DFT results

HSE06 run on Ag2HgSnSe2S2 (space group C2) finished: calculated band gap = 0.72 eV
HSE06 run on NbZrN2 (space group P63/mmc) finished: calculated band gap = 0.00 eV
DD-r2SCANH with spin-orbit coupling run on In2ZnCu2S5 (space group Cm) finished: calculated band gap = 1.13 eV
HSE06 run on Ta2NdO6F (space group Imma) (remark: 4f levels left out) finished: calculated band gap = 4.78 eV
HSE06 run on antiperovskite Sr3SbN (space group Pm-3m) finished: calculated band gap = 0.97 eV [experiment: optical gap = 1.15 eV (at an unstated temperature, by diffuse reflectance, on a powder)]
optB86b-vdW run on InI (space group Cmcm) finished: calculated band gap = 1.21 eV
r2SCAN+rVV10 run on CuBa4 (space group Cmce) finished: calculated band gap = 0.00 eV
r2SCAN+rVV10 run on ZrMoO4 (space group P-1) finished: calculated band gap = 0.33 eV
G0W0 with spin-orbit coupling run on α-As4S4 finished: calculated band gap = 2.69 eV [experiment: band gap = 2.5 eV (realgar)]
r2SCAN run on Zr4BN3 (space group C2/m), without spin polarization finished: calculated band gap = 0.00 eV
r2SCAN run on CdSnSbAs (space group Cc) finished: calculated band gap = 0.00 eV
HSE06 run on defect chalcopyrite Ga2ZnTe4 finished: calculated band gap = 1.90 eV [experiment: band gap = 1.35 eV (defect chalcopyrite, 298 K)]
HSE06 run on PbSb2O6-type CaSb2O6 finished: calculated band gap = 4.82 eV [experiment: band gap = 5.0 eV (powder, optical)]
DD-RSH-CAM with spin-orbit coupling run on NbAgRb2S4 (space group Fddd) finished: calculated band gap = 4.31 eV
HSE06 run on InNaSe2 (space group R-3m) finished: calculated band gap = 1.83 eV
HSE06 run on BiAl2P (space group P-4m2) finished: calculated band gap = 0.62 eV
r2SCAN+rVV10 run on NaGaS2O8 (space group C2/m) finished: calculated band gap = 5.36 eV
HSE06 run on Cu2Se3 (space group Fdd2) finished: calculated band gap = 0.00 eV
HSE06 run on TaSmNaRbO5 (space group P4/nmm) (remark: 4f levels left out) finished: calculated band gap = 5.13 eV
r2SCAN+rVV10 run on AlGaSb2 (space group I-42d) finished: calculated band gap = 1.09 eV
r2SCAN run on Al7Co2Fe2 (space group R-3m) finished: calculated band gap = 0.00 eV
r2SCAN+rVV10 run on Ga5CuTe8 (space group C2) finished: calculated band gap = 0.39 eV
HSE06 run on CuCSeO3F3 (space group R-3) finished: calculated band gap = 1.27 eV
r2SCAN+rVV10 run on V7ZrCu16Cs8Se32 (space group P1) finished: calculated band gap = 0.00 eV
HSE06 run on cubic CaF2 finished: calculated band gap = 9.46 eV [experiment: band gap = 12.2 eV]
r2SCANh run on Bi8InIr7O32 (space group P1) finished: calculated band gap = 0.00 eV
r2SCAN+rVV10 run on Na4SiSe4 (space group Pnma) finished: calculated band gap = 2.79 eV
r2SCANh run on NiBaTeO6 (space group P312) finished: calculated band gap = 2.75 eV
DD-r2SCANH run on natisite-type TiLi2SiO5 finished: calculated band gap = 6.88 eV
DD-RSH-CAM with spin-orbit coupling run on Bi2Ge3O9 (space group P63/m) finished: calculated band gap = 5.76 eV
HSE06 run on GeVO(PO4) (space group Pna21) finished: calculated band gap = 3.06 eV
an optimally tuned hybrid with spin-orbit coupling run on CuLi3O2 (space group Ibam) finished: calculated band gap = 3.95 eV